compound	space group	system	functional	remark	result	observed
BiPtSb	P213	(001) facet, 6.6 Å thick film	HSE06	-	ionization potential 4.56 eV	-
low-temperature CrI3	-	-	vdW-DF2	-	largest spin moment on one atom 3.074 μB	ordered moment = 3 μB (for Cr, 4 K, neutron powder diffraction)
La2PdO2	I4/mmm	(101) surface, 11.3 Å film	mBEEF	doubtful: the gap is so narrow that the bands may be crossed or inverted	calculated smallest direct gap 0.131 eV	-
AuAl	P4/nmm	(001) surface, 10.5 Å film	r²SCAN+D4	-	work function 4.16 eV	-
Sn4Pd7NiHf4	P-43m	-	HSE06	-	calculated band gap 0.00 eV	-
MoNbTa2S8	Pmm2	-	LDA	-	density of states within about 0.4 eV of the Fermi level 0.570 states/eV per atom	-
AlMo2W	P42/mmc	-	PET-OMAD-S (machine-learned potential)	-	bulk modulus 235 GPa	-
Fe2Al	I4/mmm	(101) surface, 13.6 Å film	r²SCAN	-	net magnetic moment 1.69 μB per atom	-
ordered HgS0.5Te0.5	P-4m2	P incorporated on the Te sublattice, substituted fraction x = 1/8	vdW-DF3-opt2	-	calculated gap between filled and empty levels 0.000 eV	-
La4AsTe7	P-4m2	neutral Te interstitial, 24-atom cell, from the pure elements	HSE06	doubtful: it includes the strain energy of another functional's geometry	formation energy 3.46 eV	-
La4CSe3	P2/c	neutral antisite Se on the C sublattice, 32-atom supercell, referenced to the pure elements	HSE06	doubtful: it includes the strain energy of another functional's geometry	formation energy -3.91 eV	-
GaPd6Zr	P4/mmm	neutral vacant Pd site (next to 8 Pd and 4 Zr), cell size N_atoms = 32	HSE12	-	density of states within about 0.4 eV of the Fermi level 0.175 states/eV per atom	-
ordered W0.8Mo0.2C	P-6m2	-	r²SCAN	-	density of states within about 0.4 eV of the Fermi level 0.159 states/eV per atom	-
Au6PtMg	C2/m	neutral antisite Au on the Pt sublattice, cell size N_atoms = 32	r²SCAN	-	density of states within about 0.4 eV of the Fermi level 0.303 states/eV per atom	-
GaInSSe	C2/m	neutral interstitial O atom, 24-atom supercell, referenced to the pure elements	r²SCAN+D3(BJ)-ATM	-	formation energy -1.16 eV	-
beta-MoMgO4	C2/m	P incorporated on the Mg sublattice (site 2 of 2), substituted fraction x = 1/4	BLYP	-	net spin moment of the cell 0.999 μB; largest spin moment on one atom 0.319 μB	-
SnFe5	P-3m1	(10-10) facet, 14.2 Å thick film	r²SCAN	-	mean distance to the nearest neighbour 2.449 Å; distance between the film's outermost nuclei 12.97 Å; shortest distance between two atoms 2.307 Å	-
Ta25Ca2C27	I4/mmm	pair in the middle configuration	r²SCAN	-	shortest distance between the two Ca atoms 4.545 Å	-
MgC2	P42/mnm	In incorporated on the Mg sublattice, substituted fraction x = 1/16	PBEsol	doubtful: the cell's symmetry or starting geometry may have kept it from a lower structure	substitution energy 2.78 eV	-
Ag4Sn	I4/m	-	PBEsol+D3	-	density of states within about 0.4 eV of the Fermi level 0.282 states/eV per atom	-
PtCa2P	Amm2	-	SevenNet-l3i5 (machine-learned potential)	-	formation energy -1.08 eV per atom	-
MnAuCs2Br6	I4/mmm	(100) facet, 15.4 Å thick film	r²SCAN	-	ionization potential 6.36 eV	-
Ag2InNiF8	P2/m	-	r²SCAN+rVV10	-	density of states within about 0.4 eV of the Fermi level 0.287 states/eV per atom; spin polarisation near the Fermi level 55.09 %; largest spin moment on one atom 1.565 μB	-
Ag2Cr2SbS6	C2/m	(010) facet, 16.1 Å thick film	HSE06	-	net magnetic moment 0.45 μB per atom	-
AgAu	P-3m1	-	r²SCAN+rVV10+SOC	-	density of states within about 0.2 eV of the Fermi level 0.280 states/eV per atom; mean Fermi velocity 12.89 10⁵ m/s	-
Cu3Ni2Pt	P-6m2	(11-20) facet, 7.7 Å thick film	r²SCAN	-	surface energy 1.90 J/m²	-
Ga2Pd5Ba	Immm	(010) facet, 10.6 Å thick film	WC	doubtful	density of states within about 0.2 eV of the Fermi level 0.351 states/eV per atom	-
Li3AlGa2O6	Cm	-	PBEsol	-	volume 10.6 Å³ per atom	-
Cd3S2Se	Cc	(010) facet, 10.9 Å thick film	PBEsol	-	ionization potential 5.83 eV	-
TaSe2	P-6m2	Sb substituting for Ta (site 1 of 3), 1 in 12	PBEsol	-	density of states within about 0.4 eV of the Fermi level 0.625 states/eV per atom	-
NaBGeO4	I-4	-	r²SCAN	-	hole mass (harmonic mean over directions) 2.493 m_e	-
Sb2S3	-	neutral vacant Sb site (site 2 of 2) in a sheet, S-rich environment, 30 atoms per supercell	LDA	doubtful: it includes the strain energy of another functional's geometry	formation energy 1.83 eV	-